Calculated properties

Formula	Symmetry	Case	Theory	Atomic volume [A^3/atom]	observed
Ti2WCu	Fm-3m	-	r²SCAN	15.0	-
Ni4SnSiO8	F-43m	under 8 GPa	SevenNet-l3i5 (machine-learned potential)	10.0	-
GdPd2In	Fm-3m	-1% biaxial strain in the (001) plane	HSE	19.6	unstrained GdPd2In (Fm-3m): volume = 19.27 Å³/atom (diffraction)
Be2CdZn2Te5	I-4m2	-	r²SCAN	27.3	-
Sc2PBi	P6_3/mmc	under 1 GPa	HSE	22.3	-
Ti2AlN MAX phase	-	(0001) in-plane biaxial strain of +0.5%	CHGNet 0.3.0 (machine-learned potential)	13.3	-
Mo5Al	P2/m	-	HSE	15.2	-
tellurium disulfide	R-3m	+3.6% strain applied along the [11-20] axis	r2SCAN+D3(BJ)	25.1	-